Computed values

| compound | symmetry | functional | average volume per atom [Å³/atom] | expt. |
|---|---|---|---|---|
| NiAs-type CrTe | P63/mmc | DFT-PBEsol | 21.0 | volume 21.31 Å³/atom (diffraction) |